Simulation summary

When zircon-type LuPO$_4$ (external pressure of 3 GPa) is calculated with PET-OMAD-S (machine-learned potential), the G$_{Hill}$ is 48.37 GPa, the Hill-averaged Young's modulus is 126.5 GPa, the C$_{11}$ is 180.8 GPa, the C$_{12}$ is 35.05 GPa, the C$_{13}$ is 72.86 GPa and the C$_{33}$ is 313.0 GPa. In experiments on LuPO4 (I41/amd) at ambient pressure, the shear modulus is 73.3 GPa (Hill average of elastic constants measured by Brillouin scattering), the Young's modulus is 192.1 GPa (Hill average of elastic constants measured by Brillouin scattering), the C11 is 320 GPa (Brillouin scattering), the C12 is 36 GPa (Brillouin scattering), the C13 is 115 GPa (Brillouin scattering) and the C33 is 382 GPa (Brillouin scattering).
We ran PET-OMAD-S (machine-learned potential) on tetragonal IrPt in P4/mmm, no. 123 and found that its G$_{Hill}$ is 143.4 GPa, its Hill-averaged Young's modulus is 370.8 GPa, its maximum zone-centre vibrational frequency of the computational cell is 196.2 cm-1, its mixing energy relative to Pt and Ir in the Fm-3m structure is 89.18 meV atom⁻¹, its polycrystalline Poisson's ratio ν (Hill average) is 0.292 and its longitudinal wave velocity of the polycrystalline aggregate is 4.701 km/s.
When trigonal Zr$_2$TaC$_2$N in P-3m1, no. 164 is calculated with PET-OMAD-S (machine-learned potential), the G$_{Hill}$ is 156.0 GPa, the Hill-averaged Young's modulus is 387.9 GPa, the C$_{11}$ is 443.9 GPa, the C$_{12}$ is 140.8 GPa, the C$_{13}$ is 170.1 GPa and the C$_{33}$ is 421.0 GPa.
When cubic CrW$_3$ in Fm-3m, no. 225 is calculated with PET-OMAD-S (machine-learned potential), the G$_{Hill}$ is 106.0 GPa, the Hill-averaged Young's modulus is 282.4 GPa, the maximum zone-centre vibrational frequency of the computational cell is 229.6 cm-1, the mixing energy relative to Cr and W in the Im-3m structure is 74.02 meV atom⁻¹, the polycrystalline Poisson's ratio ν (Hill average) is 0.332 and the longitudinal wave velocity of the polycrystalline aggregate is 4.974 km/s.